First-principles data

In the lab, Ni (Fm-3m) shows an ordered moment of 0.62 μB (for Ni, neutron scattering). With vdW-DF2, we obtain for hcp Ni (space group P6<sub>3</sub>/mmc) an electronic density of states near the Fermi level (within about 0.2 eV) of 2.220 states/eV per atom, an average band velocity magnitude at E<sub>F</sub> of 1.823 10⁵ m/s, a DOS spin polarization near E<sub>F</sub> of -85.01 % and a maximum site-projected spin moment of 0.655 Bohr magnetons.
With ωB97X, we obtain for a neutral S interstitial in CdZn5S5Se (space group Cm) (36-atom cell) a theoretical largest spacing between adjacent energy levels near the Fermi level of 7.266 eV and a theoretical energy of the lowest unoccupied state relative to the highest occupied state of 7.266 eV.